First-principles data

Within rev-vdW-DF2, CaB2F8 [P-3m1] (+0.8% biaxial strain in the (0001) plane) is found to have a strain energy of 0.324 meV per atom and an average in-plane stress (tensile positive) of 0.693 GPa.

AgCrRh2 [P4/mmm, no. 123] (same cell size and shape as MgCrRh2) was studied in r²SCAN, where its magnetic moment equals 0.6 μ_B/atom.

rock-salt CdTe ((110) plane strained biaxially by -0.75%) was studied in SCAN, where its electronic density of states near the Fermi level (within about 0.2 eV) equals 0.433 states/eV per atom, its average Fermi velocity equals 5.455 10⁵ m/s, its strain energy equals 1.153 meV per atom and its average in-plane stress (tensile positive) equals -0.653 GPa.

MnFeGe [Pmmn, no. 59] (at 8 GPa) was studied in LDA (VWN), where its electronic density of states near the Fermi level (within about 0.2 eV) equals 0.668 states/eV per atom, its electron spin polarization in an energy window around E_F equals -32.81 % and its largest single-site spin moment (m_max) equals 2.599 μB.

Within HSE06+D3, Zr3TiS8 [R-3m] (at 2 GPa) is found to have a ΔV/V_0 of -6.528 %.

Within GAM, LaAlO3 [P2_1/m, no. 11] is found to have a Hill-averaged shear modulus G_H of 53.45 GPa, an aggregate Young's modulus Y (VRH) of 137.4 GPa, a Voigt-Reuss-Hill Poisson ratio ν_VRH of 0.286, a v_L (polycrystal) of 6.039 km s⁻¹, a polycrystalline transverse sound velocity of 3.308 km s⁻¹ and a Θ_D (elastic) of 449.9 K.

CaYSe2 [R-3m, no. 166] ((0001) plane strained biaxially by +3%) was studied in PET-MAD-S 1.6 (machine-learned potential), where its strain energy equals 12.87 meV per atom and its average in-plane stress (tensile positive) equals 2.763 GPa.

Within WC, Ba2MgAg3Sn4 [P-4m2] is found to have a theoretical bandgap energy of 0.0 eV.

C8H20AuF6N4P [C2/m, no. 12] (at 4 GPa) was studied in rVV10, where its mean atomic volume equals 8 Å^3/atom. Experiment gives C8H20AuF6N4P (C2/m) at ambient pressure a volume of 9.40 Å³/atom (90 K, diffraction).

Within MACE-MPA-0 (machine-learned potential), ordered In0.5Al0.5BAs2 [I-42m, no. 121] is found to have a C44 of 34.19 GPa, a Voigt-Reuss-Hill Poisson ratio ν_VRH of 0.323, an empirically estimated Vickers hardness of 4.583 GPa, a v_L (polycrystal) of 4.873 km s⁻¹, a polycrystalline transverse sound velocity of 2.490 km s⁻¹ and a Θ_D (elastic) of 307.9 K.

YCu4Al2 [I4/mmm, no. 139] ((001) plane strained biaxially by -3.6%) was studied in PET-MAD-S 1.6 (machine-learned potential), where its mean atomic volume equals 14 Å^3/atom.

Ca3ScAu4 [P4/mmm] (-3% biaxial strain in the (001) plane) was studied in vdW-DF-cx, where its theoretical bandgap energy equals 0.0 eV.